Calculated properties

Cd3AsI3 (Pm), carriers: electrons
functional: a thermal average over PBEsol's bands (fitted to HSE06's, with spin-orbit coupling)
electron conductivity mass m*c from the HSE06 band structure: 0.182 m_e

Ba4AsS2 (Cmcm)
functional: r2SCAN meta-GGA
bulk modulus: 33 GPa

antifluorite Mg2Ge (Fm-3m)
functional: the RPA on formation and cohesion (on r²SCAN's orbitals)
RPA formation energy: -0.38 eV/atom
atomisation energy per atom within the random phase approximation (RPA): 2.58 eV/atom
expt.: formation enthalpy -114 kJ/mol

rutile TiO2
functional: r²SCAN+U+rVV10
average volume per atom: 10 A^3/atom
expt.: volume 10.41 Å³/atom (diffraction)

MnCo4Ge6 (114) surface (I-42m)
functional: r2SCAN meta-GGA
surface energy per unit area: 1.4 J/m²

Ca2GaGeN (001) surface (P21/m)
functional: r2SCAN meta-GGA
surface energy per unit area: 0.8 J/m²

Mn3Ga4 (C2/m)
functional: r2SCAN meta-GGA
remark: the magnetic order is undecided
net magnetic moment μ: 0.0 Bohr magnetons per atom

pyrite-type NiAs2 (Pa-3)
functional: r2SCAN meta-GGA
shear elastic modulus: 75 GPa
modulus of elasticity: 187 GPa

W3O8 (Cmmm)
functional: the RPA on a reaction (on r²SCAN's orbitals, with some energies from r²SCAN)
remark: from its rivals
mean discharge potential against lithium with a lower cut-off of 0.05 V from the random-phase approximation (RPA): 1.61 V

KCl5 (P-1)
functional: HSE06 hybrid DFT
calculated bandgap energy: 3.2 eV

NbSi (210) surface (Pnma)
functional: r2SCAN meta-GGA
work function Φ: 4.4 eV

Nb2Se3 (P21/m)
functional: DFT (PBEsol)
density ρ: 7.19 g/cc
E_compound − E_competing phases: 21 meV atom⁻¹
total density of states (TDOS) at EF: 0.41 per eV per atom
expt.: density 7.012 g/cm³ (Mo2S3 type, X-ray density, X-ray diffraction)

Li2SrSiO4 (P3121)
functional: r2SCAN meta-GGA
density ρ: 3.56 g/cc
E_compound − E_competing phases: -20 meV atom⁻¹
atomisation energy per atom: 5.52 eV/atom

Ni10ZnP3 (P-3m1)
functional: r2SCAN meta-GGA
net magnetic moment μ: 0.0 Bohr magnetons per atom

CaBeP (P63/mmc)
functional: r2SCAN meta-GGA
density ρ: 2.61 g/cc
E_compound − E_competing phases: 95 meV atom⁻¹
atomisation energy per atom: 3.96 eV/atom
total density of states (TDOS) at EF: 0.38 per eV per atom

Ba2AgInP2F2 (P-4m2), light: 1069, lifetime: 1, gap: HSE06, bands: semilocal
functional: a photovoltaic cell's simulation (drift-diffusion, with HSE06's gap and AMSET on r²SCAN's bands)
optical-to-electrical conversion efficiency under 1069 nm laser irradiation: 13.1 %
open-circuit photovoltage under laser excitation at 1069 nm: 0.50 V
Jsc/Pin (1069 nm laser): 438 mA/W
fill factor (FF) under a 1069 nm laser: 60 %

Mn6FeCo (P4/mmm)
functional: r2SCAN meta-GGA
E_form: 0.0 eV/atom

Rb2VO3 (Cmcm)
functional: HSE06 hybrid DFT
average volume per atom: 17 A^3/atom

Fe7O8 (P-1)
functional: r²SCAN+U
bulk modulus: 156 GPa

C6H14N4 (110) surface (C2/c)
functional: r²SCAN+rVV10
surface energy per unit area: 0.1 J/m²

LaCuSi (P63/mmc)
functional: r2SCAN meta-GGA
net magnetic moment μ: 0.0 Bohr magnetons per atom

KNaLaNbO5 (P4/nmm)
functional: r2SCAN meta-GGA
density ρ: 4.47 g/cc
E_compound − E_competing phases: -23 meV atom⁻¹
atomisation energy per atom: 5.87 eV/atom

Ga2S3 (10-14) surface (R-3c)
functional: r2SCAN meta-GGA
ionization energy: 6.5 eV

MgNi4O8 (R-3m)
functional: r²SCAN+DMFT at 600 K
proportion of states on the magnetic ions at that gap's poorer edge: 0.00 %

RaF2 (Fm-3m)
functional: r2SCAN meta-GGA
relative energy of the rutile phase: 153 meV atom⁻¹

HfSnO4 (P2/c)
functional: r2SCAN meta-GGA
net magnetic moment μ: 0.0 Bohr magnetons per atom

La3SbI3 (I4132)
functional: r²SCAN+rVV10
average volume per atom: 38 A^3/atom
expt.: volume 37.27 Å³/atom (diffraction)

Ca2V3O8 (C2/m)
functional: HSE06 hybrid DFT
calculated bandgap energy: 2.5 eV

AgZn2GaS4 (I-42m)
functional: r2SCAN meta-GGA
net magnetic moment μ: 0.0 Bohr magnetons per atom

CsMo3Se3 (P63/m)
functional: r2SCAN meta-GGA
average volume per atom: 26 A^3/atom

BiInO2 (R-3m)
functional: r²SCAN+rVV10
E_form: -1.4 eV/atom

Fe2TiAl (Fm-3m)
functional: r²SCAN+DMFT at 600 K with a fixed double counting
magnetic-ion PDOS normalized to the total DOS at the poorer DMFT gap edge (0 when the gap is absent or determined by a wide band): 0.00 %